- VSe₂ (vanadium diselenide), two-dimensional crystal, +1% biaxial strain in its plane: DFT-HSE06 (remark: not the ground state; doubtful) net moment 0.3 μB per atom
- Ni (nickel), -1.5% uniaxial strain along [110]: DFT-PBEsol net moment 0.7 μB per atom [experiment: unstrained Ni (fcc, Fm-3m): saturation moment per atom = 0.606 μB (0 K)]
- Au₃Fe (space group Pm3̄m): WC (remark: not the ground state) net moment 0.8 μB per atom [experiment: Au3Fe (alloy, Fm-3m): saturation moment per atom = 0.725 μB]
- bcc iron (space group Im3̄m): DFT-PBEsol net moment 2.1 μB per atom [experiment: saturation moment per atom = 2.22 μB (from saturation magnetisation)]
- V₂STe₃ (space group P3̄m1), on the lattice of Mo2STe3: rev-vdW-DF2 net moment 0.2 μB per atom
- Ni₂Rh (space group P3̄m1): DFT-PBEsol net moment 0.6 μB per atom
- VTaTe₈ (space group P422): DFT-PBE net moment 0.1 μB per atom
- AlFeLa₂O₆ (space group R3̄), +0.8% biaxial strain in the (0001) plane: DFT-PBEsol (remark: doubtful: the run may have ended in a false, metastable or unconverged electronic or spin state) net moment 0.1 μB per atom
- CoMoSi (space group F4̄3m): DFT-r2SCAN net moment 0.3 μB per atom
- tetrataenite (FeNi), +0.5% biaxial strain in the (001) plane: DFT-r2SCAN net moment 1.8 μB per atom [experiment: unstrained Fe0.5Ni0.5 (alloy, Fm-3m): saturation moment per atom = 1.65 μB (magnetisation)]
- FeCoPd2 (space group Pmmm): DFT-r2SCAN net moment 1.5 μB per atom
- RuZrSr₂O₆ (space group P4/mmm): DFT-PBEsol net moment 0.2 μB per atom
- Pt₂FeMn (space group Pmmm): DFT (LDA) net moment 0.0 μB per atom
- TiBiRu2O6 (space group R3), +3% biaxial strain in the (11-20) plane, other dimensions held: vdW-DF-cx net moment 0.1 μB per atom
- RuZrSr₃O₇ (space group I4mm): DFT-r2SCAN net moment 0.2 μB per atom
- PdEuSi₃ (space group Cmmm): PBE+U net moment 0.0 μB per atom